CaSnO$_{3}$ (R3m, No. 160) by r2SCAN → average volume per atom 13 Å³ per atom; vs lab value: CaSnO3 (Pm-3m): volume = 10.97 Å³/atom (diffraction)
Sb$_{2}$O$_{5}$ (P2$_{1}$/c, No. 14), at p = 5 GPa by r2SCAN → average volume per atom 11 Å³ per atom; vs lab value: Sb2O5 (C2/c) at ambient pressure: volume = 11.37 Å³/atom (diffraction)
Co$_{3}$Ni$_{2}$Si$_{10}$ (C2/m, No. 12), -1.5% (001) biaxial strain by PET-OMat-S (machine-learned potential) → average volume per atom 13 Å³ per atom
ErTi$_{2}$Fe$_{3}$Ge$_{3}$ (Ima2, No. 46) by PBE → average volume per atom 15 Å³ per atom
orthorhombic CrVO$_{4}$ (Cmcm, No. 63), -1% [001] uniaxial strain by PBE → average volume per atom 12 Å³ per atom; vs lab value: unstrained CrVO4 (Cmcm): volume = 11.38 Å³/atom (diffraction)
FeNiB (Fmmm, No. 69), -0.5% (100) biaxial strain by MACE-MPA-0 (machine-learned potential) → average volume per atom 9 Å³ per atom
ordered NiGe$_{0.125}$Si$_{0.875}$ (Pm, No. 6), +3% [100] uniaxial strain by GFN1-xTB (tight binding) (remark: doubtful: it relaxed to a cell whose proportions differ from the given one's by over 8%) → average volume per atom 14 Å³ per atom
Ni$_{3}$Au$_{3}$Sn$_{2}$ (Amm2, No. 38) by vdW-DF-cx → average volume per atom 16 Å³ per atom
La$_{2}$NbVO$_{8}$ (I$\bar{4}$, No. 82) by PBEsol → average volume per atom 14 Å³ per atom
HfZrCSe (R3m, No. 160), +1.2% (0001) biaxial strain by PBEsol → average volume per atom 16 Å³ per atom
Nb$_{4}$CN$_{2}$ (I4/mmm, No. 139), -1.5% (001) biaxial strain by PET-OMAD-S (machine-learned potential) → average volume per atom 12 Å³ per atom
ordered Ga$_{0.5}$Al$_{0.5}$Sb$_{0.25}$P$_{0.25}$As$_{0.5}$ (Aem2, No. 39), -1.5% (010) biaxial strain by r2SCAN → average volume per atom 23 Å³ per atom